Q: What does HSE06+D3 give for hexagonal dipalladium silicide [P-62m, no. 189]?
A: The lattice constant a is 6.371 Å and the lattice constant c is 3.426 Å.
Experiment gives it a = 6.5 Å (Fe2P type).

Task: estimate the PBEsol result for diopside (CaMgSi2O6) [C2/c].
Answer: calculated band gap 5.1 eV

Task: estimate the r²SCAN+rVV10 result for monoclinic CuMnO<sub>2</sub> [C2/m, no. 12].
Answer: formation energy -1.5 eV/atom

Task: estimate the optB88-vdW result for triclinic strontium lithium aluminum nitride [P-1, no. 2].
Answer: formation energy -1.4 eV/atom

Q: What does PBEsol give for perovskite potassium trifluoromagnesate?
A: The volume is 13 Å³/atom.
In the lab, it shows a volume of 12.70 Å³/atom (diffraction).

Task: estimate the PBE0 result for orthorhombic NaV<sub>2</sub>O<sub>5</sub> [Pmmn, no. 59].
Answer: volume 13 Å³/atom
In the lab, NaV2O5 (Pmmn) shows a volume of 12.12 Å³/atom (diffraction).

Q: What does PBE0 give for cubic strontium dinitrate [Pa-3, no. 205]?
A: The elastic constant C33 is 41.2 GPa, the elastic constant C44 is 15.1 GPa and the elastic constant C66 is 15.1 GPa.
In experiments on it, the C44 is 14.6 GPa (single crystal, 293 K, ultrasonic).

Task: estimate the BEEF-vdW result for orthorhombic yttrium monoaluminate [Pnma, no. 62].
Answer: elastic constant C33 359 GPa, elastic constant C44 133 GPa and elastic constant C66 155 GPa

Task: estimate the HSE06 result for orthorhombic dilithium metasilicate [Cmc2<sub>1</sub>, no. 36].
Answer: calculated least direct gap 7.49 eV

Q: What does HSE06 give for tetragonal K<sub>3</sub>NaSn<sub>3</sub>Se<sub>8</sub> [P4/nbm, no. 125]?
A: The volume is 32 Å³/atom.

Task: estimate the MS2 result for hexagonal lutetium manganite [P6<sub>3</sub>cm, no. 185].
Answer: spin moment of Mn 3.08 μB
Measurements on it find an ordered moment of 3.7 μB (hexagonal, for Mn, 4.2 K).

Q: What does r²SCAN0 give for triclinic dipotassium tetraborate [P-1, no. 2]?
A: The lattice constant a is 6.471 Å, the lattice constant b is 9.558 Å, the lattice constant c is 10.350 Å, the cell angle α is 89.31 degrees, the cell angle β is 77.36 degrees and the cell angle γ is 78.81 degrees.

Task: estimate the revPBE result for orthorhombic CsGdZnTe<sub>3</sub> [Cmcm, no. 63].
Answer: formation energy -1.1 eV/atom

Task: estimate the rVV10 result for Cs2CdGe3S8 [P212121].
Answer: calculated band gap 1.9 eV
As measured, it has a band gap of 3.38 eV (orthorhombic).

Q: What does r²SCAN0 give for hexagonal tantalum disilicide?
A: The formation energy is -0.6 eV/atom.
In the lab, it shows a formation enthalpy of -0.4118 eV/atom (298 K).

Q: What does PBE+D3 give for TaCl4 [C2/m]?
A: The formation energy is -1.4 eV/atom.
Measurements on it find a formation enthalpy of -705 kJ/mol, or -1.461 eV/atom (monoclinic, 298 K).